Benchmark for KZn4(BO3)3 (P2/c)

### Volume
| source | value | notes |
|---|---|---|
| r²SCAN+D4 | 12.43 Å³/atom | calculated |
| optB86b-vdW | 12.64 Å³/atom | calculated |
| DFT-PBEsol | 12.73 Å³/atom | calculated |
| optB88-vdW | 12.74 Å³/atom | calculated |
| r²SCANh | 12.6 Å³/atom | calculated |
| r²SCAN+rVV10 | 12.31 Å³/atom | calculated |
| DFT-HSE06 | 12.98 Å³/atom | calculated |
| revPBE+D3 | 12.77 Å³/atom | calculated |
| DFT-r2SCAN | 12.64 Å³/atom | calculated |
| DFT-PBE | 13.31 Å³/atom | calculated |
| DFT (LDA) | 12.1 Å³/atom | calculated |
| vdW-DF3-opt2 | 12.63 Å³/atom | calculated |
| PBE0 | 12.96 Å³/atom | calculated |
| r²SCAN0 | 12.55 Å³/atom | calculated |
| measured | 12.70 Å³/atom | diffraction |